As measured, Gd2O3 (Ia-3) has a highest zone-centre phonon of 569 cm⁻¹ (powder, Raman). At the DFT-PBEsol level, C-type gadolinium sesquioxide (remark: without LO-TO splitting) shows a top zone-centre optical mode of 557 cm^-1. At the DFT-r2SCAN level, Ba2Gd(BO3)2Cl (space group P21/m, No. 11) (remark: without LO-TO splitting) shows a top zone-centre optical mode of 1344 cm^-1. According to r2SCAN+rVV10, Ge2AsS2 (space group C2/m, No. 12) (remark: has imaginary modes; without LO-TO splitting) has a top zone-centre optical mode of 348 cm^-1. According to r2SCAN+U+rVV10, Cs2WBr6 (cesium hexabromotungstate(IV)) (space group Fm-3m, No. 225) (remark: without LO-TO splitting) has a top zone-centre optical mode of 209 cm^-1. According to r2SCAN+rVV10, BaTm2Se4 (space group Pnma, No. 62) (remark: without LO-TO splitting) has a top zone-centre optical mode of 211 cm^-1. According to DFT-r2SCAN, K3HSe2O8 (tripotassium hydrogen diselenate) (space group C2/c, No. 15) (remark: has imaginary modes; without LO-TO splitting) has a top zone-centre optical mode of 1612 cm^-1. At the r2SCAN+U level, ZnNiF4 (space group Cmmm, No. 65) (remark: without LO-TO splitting) shows a top zone-centre optical mode of 528 cm^-1. Measurements on BiCu3S3 (P212121) find a highest zone-centre phonon of 331 cm⁻¹ (film, Raman). At the DFT-r2SCAN level, wittichenite (BiCu3S3) (remark: without LO-TO splitting) shows a top zone-centre optical mode of 346 cm^-1.